LaRhGe3 (#107) was studied in rev-vdW-DF2, where its electronic DOS in a window of about ±0.2 eV centered on the Fermi energy equals 0.326 states/eV per atom.

ZrSiC2 (#156) (lattice fixed to that of TiSiC2) was studied in GGA-PBEsol, where its lowest Γ-point phonon frequency excluding acoustic modes (imaginary reported as negative) equals -81.56 cm-1.

Within r²SCAN, GaBP2 (#160) (biaxial ε∥ = -1%, (0001) plane) is found to have a strain-induced change in total energy of 2.613 meV atom⁻¹ and an average in-plane normal stress (+ tensile, − compressive) of -2.588 GPa.

In2Ga3AlN6 (#156) was studied in LDA, where its calculated electronic band gap equals 0.67 eV.

Within PET-MAD-S 1.6 (machine-learned potential), a sheet of GeTe (remark: without LO-TO splitting) is found to have a highest optical phonon frequency at Γ of 196 cm-1.

Ge5Si3 (P3m1) (at 6 GPa) was studied in HSE, where its calculated electronic band gap equals 0.76 eV.

Pt2Se3Te (#156) (biaxial ε∥ = -2.4%, (0001) plane) was studied in rev-vdW-DF2, where its cell parameter a equals 3.577 Å, its c-axis length equals 11.57 Å, its volumetric mass density equals 9.780 g/cm^3, its mean NN distance equals 2.598 Å, its shortest bond length from Te to its first coordination sphere equals 2.702 Å and its largest Te–ligand distance in the first coordination shell equals 2.702 Å.

Pb3Zr2SnO9 (#38) (lattice fixed to that of Pb3Zr2TiO9) was studied in GGA-PBE, where its mean NN distance equals 2.112 Å and its Sn-site bond length averaged over the 6 nearest neighbours equals 2.073 Å.

Within PET-OMat-S (machine-learned potential), K2NiF4-type barium orthostannate is found to have a mean atomic volume of 17.1 A^3/atom. Measurements on it find a volume of 16.17 Å³/atom (diffraction).

TaNb3As2P2 (#25) (uniaxial ε_[001] = +2.4%, ε⊥ = 0) was studied in r²SCAN, where its mean NN distance equals 2.576 Å, its shortest bond length from Ta to its first coordination sphere equals 2.546 Å and its largest Ta–ligand distance in the first coordination shell equals 2.621 Å.

Within GGA-PBEsol, HfVN2 (#187) is found to have a mean NN distance of 2.121 Å, a cell parameter a of 2.933 Å, a c-axis length of 5.295 Å and a V-site bond length averaged over the 6 nearest neighbours of 2.092 Å.

cadmium(II) sulfide (#186) (lattice fixed to that of CdSe) was studied in HSE, where its calculated Eg^dir equals 1.600 eV. As measured, unstrained CdS (wurtzite, P63mc) has a band gap of 2.42 eV (at Γ).